Formula	Symmetry	System	Method	B0 [GPa]	experimental value
MoS₂	#166	-	r2SCAN+D3(BJ)	49	MoS2 (P63/mmc): bulk modulus 53.4 GPa (powder, energy-dispersive synchrotron XRD in a diamond anvil cell)
ordered GaTe₀.₅Se₀.₅	#186	-	PET-OMat-S+D3(BJ) (machine-learned potential)	28	-
ZrOs2Sn	Fm-3m	-	PET-OMat-S (machine-learned potential)	209	-
MoFe₃	#223	-	PBEsol	236	-
Zr4MoGe3	I4/mcm	-	PBEsol	152	-
CdCu₂SiSe₄	#121	-	PET-MAD-S 1.6+D3(BJ) (machine-learned potential)	67	-
α′-InAg₃	#221	-	r²SCAN	92	-
MnSi	#221	-	r²SCAN	254	MnSi (P213): bulk modulus 164 GPa
Ca4Pd3PtZn2	C2	-	PBEsol	75	-
Sn₂ZrS₄Se₂	#8	-	PET-OMat-S+D3(BJ) (machine-learned potential)	31	-
Zr₄Si₂CN	#164	on the lattice of Ti4Si2CN	MACE-MPA-0 (machine-learned potential)	405	-
Pd₂Ni₂Ba₂Sb₃	#119	-	PET-OMat-S (machine-learned potential)	65	-